First-principles data

rutile TiO2 with 1 Lu for Ti and 1 Ta for Ti in 8 formula units, lowest arrangement found, stress-free, space group Cm, the ideal rutile cell's axes a ≤ b by LDA (remark: not checked against measurements) → a-axis length 4.628 angstrom, b 4.628 angstrom, cell length c 2.989 angstrom, Vf.u. 32.00 Å3, maximum deviation of the cell angles from 90° 1.1 °
Lu-substituted AlN in the layered hexagonal phase, kept flat, with Lu at 16.7% cation-site occupancy, stress-free, one quasi-random Al40Lu8N48 cell by r2SCAN+rVV10 (remark: not checked against measurements) → cell length a 3.383 angstrom, c-axis length 4.308 angstrom
layered hexagonal (held flat) GaN with Ca on 12.5% of the cation sites and compensating vacancies on 4.17% of the N sites, stress-free, one quasi-random Ga42Ca6N46 cell by r2SCAN+rVV10 (remark: not checked against measurements) → cell length a 3.381 angstrom, c-axis length 4.676 angstrom
rutile-structured TiO2 with Ti-site Sn substitution (5 in 8 f.u.), one quasi-random cell, stress-free, space group Imm2, the ideal rutile cell's axes a ≤ b by PBEsol (remark: not checked against measurements) → a-axis length 4.714 angstrom, b 4.714 angstrom, cell length c 3.113 angstrom, Vf.u. 34.59 Å3, maximum deviation of the cell angles from 90° 0.3 °
beta-gallia (space group C2/m) by PBEsol → cell length a 12.273 angstrom, b 3.049 angstrom, unit cell dimension c 5.811 angstrom, cell angle beta 103.733 ° [experiment: a = 4.982, c = 13.433 Å (298 K, on the paper's own axes)]
Na2CdSn (space group P63/mmc) by r²SCAN → cell length a 5.000 angstrom, unit cell dimension c 10.063 angstrom [experiment: a = 4.99, c = 10.111 Å (diffraction)]
rutile TiO2, (101) film clamped to the lattice of IrO2, space group P21/c, the ideal rutile cell's axes by PBEsol (remark: not checked against measurements) → a-axis length 4.637 angstrom, b 4.472 angstrom, cell length c 2.949 angstrom, Vf.u. 30.58 Å3, maximum deviation of the cell angles from 90° 0.5 °
zb-AlN:Ga with Ga on 50% of cation sites, stress-free, one quasi-random Al24Ga24N48 cell by PBEsol → cell length a 4.437 angstrom
Ruddlesden-Popper Ca4Ti3O10, stress-free, space group P21/c, the ideal Ruddlesden-Popper cell's axes a ≤ b by LDA (remark: this method missed its lab check; the Ruddlesden-Popper cell can't hold tilts that may lower it) → a-axis length 3.782 angstrom, b 3.782 angstrom, cell length c 26.639 angstrom, Vf.u. 190.45 Å3
wurtzite GaN with Zn on 16.7% of the cation sites and Ti on 16.7% of the cation sites, stress-free, one quasi-random Ga32Zn8Ti8N48 cell by HSE06 (remark: not checked against measurements) → cell length a 3.218 angstrom, c-axis length 5.187 angstrom
Pca2₁ ZrO2 with 3.12% Be on cation sites, compensated by vacancies on 1.56% of O sites, (001) film at -2% biaxial strain, one quasi-random Zr31BeO63 cell by PBEsol (remark: not checked against measurements) → cell length a 5.148 angstrom, lattice parameter b 4.967 angstrom, c-axis length 5.136 angstrom
polar orthorhombic (Pca21) ZrO2 with Y on 9.38% of the cation sites and V on 9.38% of the cation sites, stress-free, one quasi-random Zr26Y3V3O64 cell by LDA (remark: not checked against measurements) → cell length a 5.244 angstrom, lattice parameter b 5.007 angstrom, c-axis length 5.053 angstrom
Sc3P2 (space group Pnma), axes b < a < c by r²SCAN → cell length a 6.949 angstrom, b 3.772 angstrom, unit cell dimension c 14.419 angstrom
wurtzite-structure GaN containing 12.5 at.% lithium and 12.5 at.% niobium relative to total cations, stress-free, one quasi-random Ga36Li6Nb6N48 cell by r²SCAN (remark: not checked against measurements) → cell length a 3.253 angstrom, c-axis length 5.112 angstrom
w-AlN with Be at 6.25% of the metal sites and charge-balancing vacancies at 2.08% of the N sites, stress-free, one quasi-random Al45Be3N47 cell by PBEsol (remark: not checked against measurements) → cell length a 3.109 angstrom, c-axis length 4.960 angstrom
wurtzite-structure AlN containing 16.7 at.% magnesium and 16.7 at.% zirconium relative to total cations, stress-free, one quasi-random Al32Mg8Zr8N48 cell by r2SCAN+rVV10 (remark: not checked against measurements) → cell length a 3.243 angstrom, c-axis length 5.039 angstrom
ScCu2Si2 (space group I4/mmm) by r²SCAN → cell length a 3.802 angstrom, unit cell dimension c 10.016 angstrom
wurtzite-structure AlN containing 16.7 at.% zinc and 16.7 at.% hafnium relative to total cations, (0001) film at +1% biaxial strain, one quasi-random Al32Zn8Hf8N48 cell by r2SCAN+rVV10 (remark: not checked against measurements) → cell length a 3.246 angstrom, c-axis length 5.006 angstrom
YTe3 (space group Cmcm), axes a < c < b by r²SCAN (remark: without dispersion, so weakly bound layers or chains may lie too far apart) → cell length a 4.332 angstrom, b 26.366 angstrom, unit cell dimension c 4.333 angstrom
indium-doped wurtzite AlN (33.3% of cation sites), (0001) film at 0% biaxial strain, one quasi-random Al32In16N48 cell by r²SCAN (remark: not checked against measurements) → cell length a 3.247 angstrom, c-axis length 5.234 angstrom
polar orthorhombic (Pca21) ZrO2 with Al on 3.12% of the cation sites, Y on 3.12% of the cation sites and compensating vacancies on 1.56% of the O sites, stress-free, one quasi-random Zr30AlYO63 cell by r2SCAN+rVV10 (remark: not checked against measurements) → cell length a 5.275 angstrom, lattice parameter b 5.070 angstrom, c-axis length 5.100 angstrom
perovskite CaTiO3 with 1 Ti replaced by Al and 1 O by F in a supercell of 8 formula units, lowest arrangement found, stress-free, space group P1, pseudocubic axes a ≤ b ≤ c by PBEsol (remark: not checked against measurements) → a-axis length 3.779 angstrom, b 3.792 angstrom, cell length c 3.818 angstrom, Vf.u. 54.70 Å3, ⟨B–X–B⟩ angle (B = octahedral cation, X = bridging anion) 154.1 °, maximum deviation of the cell angles from 90° 1.1 °
rs-Al0.67Sc0.33N with 33.3 cation% Ga, stress-free, one quasi-random Sc16Al16Ga16N48 cell by LDA → cell length a 4.227 angstrom
rocksalt BeO, stress-free, space group Fm-3m, pseudocubic axes a ≤ b ≤ c by LDA (remark: this method missed its lab check; the rock-salt cell is probably only metastable) → a-axis length 3.590 angstrom, b 3.590 angstrom, cell length c 3.590 angstrom, Vf.u. 11.57 Å3
Rh2P (space group Fm-3m) by PBEsol → cell length a 5.4836 angstrom [experiment: a = 5.51 Å (fluorite type)]
Pca2₁ ZrO2 with 3.12% Ba on cation sites, compensated by vacancies on 1.56% of O sites, (001) film at +3% biaxial strain, one quasi-random Zr31BaO63 cell by PBEsol (remark: not checked against measurements) → cell length a 5.434 angstrom, lattice parameter b 5.204 angstrom, c-axis length 5.015 angstrom
wurtzite-structure AlN containing 16.7 at.% zinc and 16.7 at.% titanium relative to total cations, (0001) film at -3% biaxial strain, one quasi-random Al32Zn8Ti8N48 cell by r²SCAN (remark: not checked against measurements) → cell length a 3.073 angstrom, c-axis length 5.152 angstrom
CaCdGe (space group P-62m) by r²SCAN → cell length a 7.309 angstrom, unit cell dimension c 4.469 angstrom [experiment: a = 7.306, c = 4.479 Å (hexagonal P-62m, powder XRD)]
polar orthorhombic (Pca21) HfO2 with Sc on 6.25% of the cation sites and compensating vacancies on 1.56% of the O sites, (111) film at -2% biaxial strain, one quasi-random Hf30Sc2O63 cell by LDA (remark: not checked against measurements) → cell length a 5.127 angstrom, lattice parameter b 4.937 angstrom, c-axis length 4.986 angstrom
lanthanum-doped wurtzite GaN (16.7% of cation sites), (0001) film at +2% biaxial strain, one quasi-random Ga40La8N48 cell by PBEsol (remark: not checked against measurements) → cell length a 3.382 angstrom, c-axis length 5.252 angstrom
ZrCoP (space group Pnma), axes b < a < c by r²SCAN → cell length a 6.317 angstrom, b 3.685 angstrom, unit cell dimension c 7.107 angstrom
rutile TiO2/GeO2 (100) superlattice, 1 and 1 cation planes in turn, stress-free, space group Cmmm, the ideal rutile cell's axes by r2SCAN+rVV10 (remark: not checked against measurements) → a-axis length 4.517 angstrom, b 4.517 angstrom, cell length c 2.895 angstrom, Vf.u. 29.53 Å3, maximum deviation of the cell angles from 90° 0.3 °